First-principles data

Within r2SCAN, from the optical spectrum, Sr₄Ca₂V₅MoO₁₈ (P4/mmm, no. 123) is found to have a conduction-electron plasma energy of 3.18 eV.

In the lab, Al (Fm-3m) shows an electron–phonon coupling constant of 0.42 (inversion of superconducting tunnelling spectra). hexagonal close-packed aluminum was studied in linear response in r2SCAN, where its total EPC strength equals 0.44.

Within r2SCAN+rVV10, Mg₈CuAg₇Sb₈(010) (C2, no. 5) is found to have an E_surf of 0.72 J m⁻².

Within r2SCAN, Lu₃Sc₄MgIr₈ (Pm3̄m, no. 221) is found to have a magnetic moment per atom of 0.00 Bohr magnetons per atom.